compound	space group	system	method	remark	result	expt.
ZnInPS	R3m	(11-20) surface, 4.0 Å film	DFT-HSE06	-	CBM depth below vacuum 3.18 eV	-
calcium tin oxide (CaSnO3)	Pnma, #62	O-site Se (next to 2 Ca and 2 Sn), 1 of 24 replaced	DFT-HSE06	-	calculated width of the largest electronic gap close to EF 3.087 eV; calculated energy of the lowest unoccupied state relative to the highest occupied state 3.087 eV	undoped CaSnO3 (perovskite, Pnma): optical gap = 4.44 eV
neodymium phosphide (NdP)	Fm-3m, #225	(0 0 1) slab, 11.5 Å thin film	PET-OMat-S (machine-learned potential)	-	surface energy σ 0.67 J/m^2	-
BeCdHgS3	P3m1	-	DFT (LDA)	-	average electron effective mass 0.11 m_0	-
ordered Mg0.5Zn0.5CN2	I212121, #24	-	DFT-PBEsol	doubtful	direction-averaged hole mass mh (harmonic mean) 2.010 m_0	-
alpha-Mg2C3	-	(0 0 1) slab, 3.7 Å thin film	SCAN	doubtful: it includes the strain energy of another functional's geometry	surface energy σ 1.06 J/m^2	-
ZrCuSiP	P4/nmm	-	DFT-r2SCAN	-	a 3.577 Å; c-axis length 9.511 Å	a = 3.567, c = 9.447 Å
Nb-V-Mo compound Nb2VMo	F-43m, #216	vanadium-site Hf, 1 of 8 replaced	r2SCAN+SOC	-	substitution energy E_sub 0.40 eV	-
V-Mo compound VMo5	Cmmm, #65	(1 0 0) slab, 4.4 Å thin film	DFT-r2SCAN	-	electron work function 4.47 eV	-
Sr2FeAs2O6	C2/m	neutral O vacancy (3-fold site), 33-atom cell	DFT-PBEsol	-	net μ_spin per cell 12 μ_B; highest spin moment of any atom 3.380 μ_B	-
In4Al2B2Sb7As	Imm2	-	DFT (LDA)	doubtful: it includes the strain energy of another functional's geometry	ΔE_mix vs. Amm2 In2AlBAs4 and Amm2 In2AlBSb4 42.44 meV atom⁻¹	-
Mg6CrMnO8	P4/mmm	neutral Mg vacancy (site 1 of 3), 32-atom cell	PBEsol+U	-	average DOS within approximately ±0.4 eV of the Fermi level 0.059 states/eV per atom; spin polarisation in the vicinity of the Fermi level 100 %; net μ_spin per cell 16 μ_B; highest spin moment of any atom 4.458 μ_B	-
In7NP6	Cm, #8	P-site Sb (site 3 of 3), 1 of 12 replaced	DFT-HSE06	-	calculated energy of the lowest unoccupied state relative to the highest occupied state 0.187 eV	-
Ba2Bi2O2Te3	C2/m, #12	neutral vacancy on the Ba sublattice, 27-atom supercell, elemental reference states	DFT (LDA)	doubtful: it includes the strain energy of another functional's geometry	E_f 6.91 eV	-
strontium iridium nitride (Sr3IrN3)	P63/m, #176	N-site O, 1 of 12 replaced	MACE-MPA-0 (machine-learned potential)	-	substitution energy E_sub -3.31 eV	-
Sc3As2S	Immm, #71	(0 1 0) slab, 8.0 Å thin film	DFT-HSE06	-	average DOS within approximately ±0.2 eV of the Fermi level 0.260 states/eV per atom	-
ordered In0.2Ga0.8As0.4Sb0.6	Cm, #8	neutral vacancy on the Sb sublattice (next to 4 Ga), 30-atom supercell, elemental reference states	DFT-HSE06	doubtful: it includes the strain energy of another functional's geometry	E_f 3.64 eV	-
Ba-La-Rh compound Ba2LaRh	P4/nmm, #129	(1 0 0) slab, 12.3 Å thin film	DFT-r2SCAN	-	surface energy σ 0.57 J/m^2	-
CoS2O6F2	P-3, #147	isolated sheet, 1-layer-thick film	SOGGA	-	CBM depth below vacuum 5.46 eV	-
magnesium beryllium selenide (MgBeSe2)	I-42d, #122	(1 1 0) slab, 8.0 Å thin film	MS1	-	calculated minimum vertical band gap 3.714 eV	-
magnesium zinc sulfide (MgZn2S3)	Imm2, #44	-	DFT-HSE06	-	volume 20.8 Å^3/atom	-
calcium magnesium mercury oxide (CaMg2Hg3O6)	C2/m, #12	-	DFT-r2SCAN	-	volume 14.5 Å^3/atom	-
cadmium tin oxide (Cd6SnO8)	Fm-3m, #225	neutral Sn self-interstitial, 30-atom supercell, elemental reference states	DFT-PBEsol	-	E_f 1.15 eV	-
vanadium ruthenium silicide (VRu2Si)	P4/mmm, #123	vanadium-site Ti, 1 of 8 replaced	DFT-HSE06	-	highest spin moment of any atom 1.368 μ_B	-